Simulation summary

At the HSE06 level, ScYN2 (P4mm) shows a volume of 13.0 Å³/atom. At the LAK level, TaNi3 (Pm-3m) shows a volume of 12.8 Å³/atom. In experiments on TaNi3 (Pmmn), the volume is 12.22 Å³/atom (diffraction). According to r2SCAN, HfV3P2 (I4mm) has a volume of 14.0 Å³/atom. At the PET-MAD-S 1.6 (machine-learned potential) level, Mg2Cd2ZnTe5 (I-4m2) shows a volume of 33.2 Å³/atom. At the WC level, SnGe7Si4 (P3m1) shows a volume of 23.2 Å³/atom. At the PBEsol level, LiYPdSn (F-43m) shows a volume of 18.4 Å³/atom. At the optB86b-vdW level, MgRhN (P4/mmm) shows a volume of 12.2 Å³/atom. According to GFN1-xTB (tight binding), BeAg2Br4 (I-42m) has a volume of 31.1 Å³/atom.